Calculated properties

Ta3Zr2Fe2 [C2/m]
functional: r²SCAN
length of lattice vector a: 10.56 Å
unit-cell edge length b: 3.131 Å
c-axis length: 7.843 Å
theoretical density: 11.41 g cm⁻³
mean distance to the closest neighbouring atom: 2.492 Å
lattice angle β of the conventional cell: 110.0 °

CuBS2 [P2_1], uniaxially strained by -0.75% along [001]
functional: HSE06
length of lattice vector a: 3.946 Å
unit-cell edge length b: 4.794 Å
c-axis length: 6.838 Å
theoretical density: 3.563 g cm⁻³
mean distance to the closest neighbouring atom: 1.921 Å
shortest Cu–X distance (X in the first shell): 2.289 Å

AgSn2Te3 [Immm]
functional: r²SCAN
length of lattice vector a: 4.381 Å
unit-cell edge length b: 6.150 Å
c-axis length: 13.00 Å
theoretical density: 6.903 g cm⁻³
mean distance to the closest neighbouring atom: 3.053 Å

D019 Ti3In, (0001) biaxial strain, ε = +0.5%
functional: r²SCAN
length of lattice vector a: 5.932 Å
c-axis length: 4.760 Å
theoretical density: 5.917 g cm⁻³
mean distance to the closest neighbouring atom: 2.928 Å
shortest Ti–X distance (X in the first shell): 2.924 Å
maximum distance from Ti to its first-shell neighbors: 2.990 Å
observed: unstrained Ti3In (Ni3Sn type, P63/mmc): a = 5.85 Å

SnPbSeTe [P4/nmm], (001) biaxial strain, ε = -0.75%
functional: rev-vdW-DF2
length of lattice vector a: 4.393 Å
c-axis length: 12.57 Å
theoretical density: 7.291 g cm⁻³
mean distance to the closest neighbouring atom: 3.032 Å
shortest Pb–X distance (X in the first shell): 3.108 Å
maximum distance from Pb to its first-shell neighbors: 3.221 Å

Pb4Sn3Te7 [R3m]
functional: r²SCAN
length of lattice vector a: 4.571 Å
c-axis length: 78.48 Å
theoretical density: 7.290 g cm⁻³
mean distance to the closest neighbouring atom: 3.222 Å
shortest Pb–X distance (X in the first shell): 3.254 Å
maximum distance from Pb to its first-shell neighbors: 3.269 Å

C6H7N3OS [P2_1/c], at p = 1 GPa
functional: HSE06+D3
length of lattice vector a: 11.05 Å
unit-cell edge length b: 5.379 Å
c-axis length: 11.99 Å
theoretical density: 1.593 g cm⁻³
mean distance to the closest neighbouring atom: 1.144 Å
shortest O–X distance (X in the first shell): 1.251 Å

GaAlAsSb [Pmc21]
functional: r²SCAN
length of lattice vector a: 4.176 Å
unit-cell edge length b: 7.220 Å
c-axis length: 6.878 Å
theoretical density: 4.699 g cm⁻³
mean distance to the closest neighbouring atom: 2.517 Å

GeSb2Te4 [R-3m], (0001) biaxial strain, ε = +3%
functional: r²SCAN
length of lattice vector a: 4.423 Å
c-axis length: 37.69 Å
theoretical density: 6.449 g cm⁻³
mean distance to the closest neighbouring atom: 3.033 Å
shortest Sb–X distance (X in the first shell): 3.066 Å
maximum distance from Sb to its first-shell neighbors: 3.153 Å
observed: unstrained GeSb2Te4 (R-3m): a = 4.25, c = 41 Å (selected-area electron diffraction); unstrained GeSb2Te4 (stable, layered, R-3m): density = 6.467 g/cm³ (calculated from lattice parameters)

K2Au2ZrTe4 [C222]
functional: HSE06
length of lattice vector a: 6.149 Å
unit-cell edge length b: 15.09 Å
c-axis length: 6.383 Å
theoretical density: 6.021 g cm⁻³
mean distance to the closest neighbouring atom: 2.984 Å

Tl2PdHg2Cl8 [C2/m]
functional: r2SCAN+rVV10
length of lattice vector a: 11.29 Å
unit-cell edge length b: 6.632 Å
c-axis length: 9.571 Å
theoretical density: 5.874 g cm⁻³
mean distance to the closest neighbouring atom: 2.464 Å
lattice angle β of the conventional cell: 108.7 °
observed: a = 11.358 Å (on the paper's own axes)

Sr2LaMn2O7 [I4mm], ferromagnetic order
functional: r²SCAN
length of lattice vector a: 3.864 Å
c-axis length: 20.05 Å
theoretical density: 5.948 g cm⁻³
mean distance to the closest neighbouring atom: 2.085 Å